{"formula": "CsMn2V2O7Cl", "sg": "Pma2", "xc": "r²SCAN+U", "volume per atom [Å3/atom]": 16.9}
{"formula": "Co2F7", "sg": "P-1, triclinic", "xc": "r²SCAN+U", "volume per atom [Å3/atom]": 11.8}
{"formula": "LiTiF3", "sg": "Pm-3m, cubic", "xc": "r2SCAN", "volume per atom [Å3/atom]": 9.6}
{"formula": "CaBe2Ge2-type LaPt2Ge2", "case": "non-spin-polarized", "xc": "r2SCAN", "volume per atom [Å3/atom]": 19.5}
{"formula": "lithium nickelate (LiNiO2)", "sg": "I41/amd, tetragonal", "xc": "r2SCAN", "volume per atom [Å3/atom]": 8.1}
{"formula": "YVB4", "sg": "Cmmm", "xc": "r2SCAN", "volume per atom [Å3/atom]": 10.0}
{"formula": "KIn3Br4", "sg": "R3m, rhombohedral", "xc": "r²SCAN+rVV10", "volume per atom [Å3/atom]": 32.6}
{"formula": "RbBiZrS4", "sg": "Pnma", "xc": "r²SCAN+rVV10", "volume per atom [Å3/atom]": 25.7}
{"formula": "YVO4", "sg": "I41/amd", "xc": "r2SCAN", "volume per atom [Å3/atom]": 13.3, "measured": "volume = 13.28 Å³/atom (diffraction)"}
{"formula": "NaLiBeF4", "sg": "P-3m1, trigonal", "xc": "r2SCAN", "volume per atom [Å3/atom]": 10.3}
{"formula": "barium carbonate (BaCO3)", "sg": "R3m, rhombohedral", "xc": "PBE", "volume per atom [Å3/atom]": 15.7, "measured": "BaCO3 (Pnma): volume = 15.23 Å³/atom (298 K, diffraction)"}
{"formula": "Ni2Ga3", "sg": "P-3m1, trigonal", "xc": "r2SCAN", "volume per atom [Å3/atom]": 13.6, "measured": "volume = 13.89 Å³/atom (diffraction)"}
{"formula": "EuPt2Si2", "sg": "P4/nmm, tetragonal", "xc": "r2SCAN", "volume per atom [Å3/atom]": 17.8}
{"formula": "KAlCr2O8", "sg": "P-3m1, trigonal", "xc": "r2SCAN", "volume per atom [Å3/atom]": 14.5}
{"formula": "Rb3Mn2Br7", "sg": "I4/mmm, tetragonal", "xc": "r²SCAN+U+rVV10", "volume per atom [Å3/atom]": 32.3}
{"formula": "Cs2Co2O5", "sg": "R32, rhombohedral", "xc": "r²SCAN+U+rVV10", "volume per atom [Å3/atom]": 21.6}
{"formula": "(C2H6O)2(Br2)", "sg": "C2, monoclinic", "xc": "r²SCAN+D4", "volume per atom [Å3/atom]": 10.6}
{"formula": "Zn4(ClO4)(NO3)7", "sg": "P3", "xc": "r²SCAN+rVV10", "volume per atom [Å3/atom]": 13.0}
{"formula": "KNbSe3", "sg": "Cmc21, orthorhombic", "xc": "HSE06", "volume per atom [Å3/atom]": 28.8}
{"formula": "elpasolite cesium silver indium chloride", "xc": "r2SCAN", "volume per atom [Å3/atom]": 29.1, "measured": "volume = 28.68 Å³/atom (213 K, diffraction)"}
{"formula": "Cs3SrCa2Bi3", "sg": "Pmmn, orthorhombic", "xc": "PBE", "volume per atom [Å3/atom]": 48.1}
{"formula": "Na2Pd", "sg": "I4/mcm, tetragonal", "case": "non-spin-polarized", "xc": "PBE", "volume per atom [Å3/atom]": 24.1}
{"formula": "LaNi2Al2", "sg": "I4/mmm, tetragonal", "xc": "r2SCAN", "volume per atom [Å3/atom]": 18.0}
{"formula": "K5Co2S6", "sg": "Cm, monoclinic", "xc": "r2SCAN", "volume per atom [Å3/atom]": 28.6}